Computed values

Calculations on monoclinic MoReS8W2 in Cm ((100) in-plane biaxial strain of +2%) with PBE+D3(BJ) yield a density of states within about 0.4 eV of the Fermi level of 0.247 states/eV per atom, an energy relative to the unstrained cell of 9.600 meV/atom and a mean in-plane stress, positive in tension of 4.395 GPa.

Calculations on BiSbTe3 in R3m with PET-OMat-S+D3(BJ) (machine-learned potential) yield a volume of 33 Å³ per atom.

Calculations on TaSiCSn in Pmm2 with DFT-PBEsol yield a longest distance from Sn to its first shell of neighbours of 2.162 Å.

With DFT-PBE, we obtain for orthorhombic Ge4LaNi2Pr in Immm a volume of 19 Å³ per atom.

Experiment gives MnZn3 (Pm-3m) a volume of 14.38 Å³/atom (diffraction). Calculations on orthorhombic MnZn3 in Cmmm with DFT-PBEsol (remark: not the ground state) yield a volume of 13 Å³ per atom.

Experimentally, unstrained N4Si3 (c (cubic), Fd-3m) has a band gap of 4.8 eV. Calculations on willemite-II N4Si3 ((111) in-plane biaxial strain of +1.2%) with PBE0@PBE yield a calculated smallest direct gap of 6.229 eV.

Calculations on tetragonal F6HgSi in P4/mmm with SevenNet-l3i5 (machine-learned potential) (remark: doubtful: it includes the strain energy of another functional's geometry) yield a formation energy of -2.1 eV per atom.

With r2SCAN+D3(BJ), we obtain for Janus SSeSn a volume of 25 Å³ per atom.

Measurements on FePSe3 (R3) at ambient pressure find a volume of 22.43 Å³/atom (diffraction). With PBE+D3(BJ), we obtain for rhombohedral FePSe3 in R-3 (under 3 GPa pressure) (remark: doubtful) a volume of 17 Å³ per atom.

In experiments on Si2W (I4/mmm), the volume is 13.48 Å³/atom (diffraction). Calculations on hexagonal Si2W in P6422 with PET-OMat-S (machine-learned potential) yield a volume of 14 Å³ per atom.

With DFT-PBE, we obtain for rhombohedral AlBiO6Sc2 in R3 (uniaxial [0001] strain of +2%) a calculated smallest direct gap of 2.717 eV.

As measured, AlMn2V (Fm-3m) has an ordered moment of 1.5 μB (for Mn, give or take 0.3, by neutron diffraction). Calculations on Heusler AlMn2V in Fm-3m with DFT (r2SCAN) (remark: doubtful) yield a density of states within about 0.2 eV of the Fermi level of 0.406 states/eV per atom, a mean Fermi velocity of 4.466 10⁵ m/s, a spin polarisation near the Fermi level of 16.01 % and a largest spin moment on one atom of 3.293 μB.

In experiments on unstrained Sn (I4/mmm), the volume is 29.51 Å³/atom (diffraction). Calculations on bct Sn in I4/mmm (uniaxial [100] strain of -3.6%) with DFT (r2SCAN) yield a volume of 27 Å³ per atom.

Calculations on rhombohedral Bi2FeNiO6 in R3 (+2.25% [0001] uniaxial strain, lateral dimensions fixed) with DFT-PBEsol yield a mean distance to the nearest neighbour of 2.008 Å, a shortest distance from Ni to its first shell of neighbours of 1.989 Å and a longest distance from Ni to its first shell of neighbours of 2.079 Å.

With DFT (r2SCAN), we obtain for monoclinic MoV2WZr2 in C2/m a volume of 17 Å³ per atom.

Calculations on Ce3Ga in Pm-3m with DFT (LDA) yield a lowest optical phonon at the zone centre (negative if imaginary) of 38.44 cm⁻¹.

Calculations on In3GaSe4 in Cmmm (+3% uniaxial strain along [001], other dimensions held) with DFT (r2SCAN) (remark: doubtful) yield an energy relative to the unstrained cell of 5.208 meV/atom.

With bond-order (force field), we obtain for Cd4Te3Se in P-43m (-1% biaxial strain in the (111) plane) an energy relative to the unstrained cell of 1.560 meV/atom and a mean in-plane stress, positive in tension of -0.770 GPa.

Calculations on LiCr2O4 in Fd-3m with DFT-PBEsol yield a density of 4.264 g/cm³, a mean distance to the nearest neighbour of 1.944 Å, a lattice constant a of 8.168 Å and a mean distance from the Cr site to its 6 nearest neighbours of 1.943 Å.

Calculations on HfZr2N3 in P-3m1 (+1.2% uniaxial strain along [11-20]) with DFT (r2SCAN) yield a volume of 12 Å³ per atom.

With DFT-PBEsol, we obtain for tetragonal C5HfSi4 in I-4 a bulk modulus of 202 GPa.

Calculations on monoclinic Al2CuNi in P2/m with PET-OMat-S (machine-learned potential) yield a formation energy of -0.3 eV per atom.

When NbO4Sc (monoclinic wolframite-type, P2/c) at ambient pressure is measured, the band gap is 4.8 eV (powder, UV-vis diffuse reflectance). With GLLB-SC, we obtain for tetragonal NbO4Sc in P-4m2 (under 20 GPa pressure) a calculated smallest direct gap of 4.372 eV.

Calculations on hexagonal MnNi2Sb in P63/mmc with DFT (r2SCAN) (remark: doubtful: it includes the strain energy of another functional's geometry) yield a formation energy of -0.2 eV per atom.